Calculated properties

With PET-OMAD-S (machine-learned potential), we obtain for GeSi<sub>5</sub> in #156 (+2% uniaxial strain along [0001], other dimensions held) an energy relative to the unstrained cell of 4.219 meV/atom and a uniaxial stress, positive in tension of 3.234 GPa.
With GGA-PBEsol, we obtain for Ti2N2S in Cmc21 (at 8 GPa) a longest distance from N to its first shell of neighbours of 2.006 Å and a change in volume of -20.25 %.
With DFT-LDA, we obtain for bcc nickel a net magnetic moment of 0.56 μB/atom. Measurements on Ni (bcc, Im-3m) find a saturation moment per atom of 0.52 μB (film, grown on GaAs(100), thickness up to 3.5 nm).
Calculations on Li2In2SiGe3O12 in P1 with GGA-PBE yield a formation energy of -1.91 eV/atom.
With GGA-PBE, we obtain for lanthanum yttrium chromium oxide (LaYCr<sub>2</sub>O<sub>6</sub>) in #123 (remark: not the ground state) a volume of 11.5 Å³/atom.
With GFN1-xTB (tight binding), we obtain for GaAl2BAs4 in Cm (+2.4% uniaxial strain along [100]) a volume of 20.1 Å³/atom.
With r²SCAN, we obtain for an atomically thin sheet of chromium thiobromide (CrSBr) (-1.2% uniaxial strain in its plane, at right angles to a shortest lattice vector) an electron affinity of 5.49 eV.
Calculations on WSSe in #8 (-1.6% biaxial strain in the (100) plane) with GFN1-xTB (tight binding) (remark: doubtful) yield a hole mass (harmonic mean over directions) of 1.088 m_e.
With GGA-PBE, we obtain for ReFePtNi intermetallic in #47 (remark: not the ground state) a volume of 13.1 Å³/atom.
With MS2, we obtain for niobium iron boride (NbFeB) in #189 (remark: doubtful) a largest spin moment on one atom of 0.610 μB.
Calculations on ordered Zr<sub>0.25</sub>Ti<sub>0.75</sub>O<sub>2</sub> in #6 (+1% uniaxial strain along [100]) with GGA-PBEsol yield a lattice constant a of 6.097 Å, a lattice constant b of 3.803 Å, a lattice constant c of 9.091 Å, a density of 2.858 g/cm³, a mean distance to the nearest neighbour of 1.857 Å and a shortest distance from Zr to its first shell of neighbours of 1.934 Å.
With PET-OMat-S (machine-learned potential), we obtain for zinc-blende indium monoarsenide in #216 (+4.5% shear strain between [001] and [110]) (remark: without LO-TO splitting) a highest zone-center phonon frequency of 202 cm-1. In the lab, unstrained InAs (F-43m) shows a highest zone-centre phonon of 217 cm⁻¹ (at room temperature, by Raman scattering).
With HSE, we obtain for cadmium tin oxide (CdSnO<sub>2</sub>) in #99 (remark: doubtful: the step to a band edge, which was taken from another method's bands, may not hold here) a theoretical smallest direct gap of 1.634 eV.
With SevenNet-0 (machine-learned potential), we obtain for ordered Tl<sub>3</sub>Si<sub>0.5</sub>Ge<sub>0.5</sub>F<sub>7</sub> in #65 (at 1.5 GPa) a volume of 17.0 Å³/atom.
With HSE06@PBE, we obtain for SiO2 in C2 a theoretical smallest direct gap of 7.483 eV. Measurements on SiO2 (P42/mnm) find an optical gap of 8.75 eV (single crystal, 290 K, optical absorption threshold).
With EAM (force field), we obtain for MoCo<sub>2</sub> intermetallic in #227 (+1.5% uniaxial strain along [001]) a volume of 13.1 Å³/atom.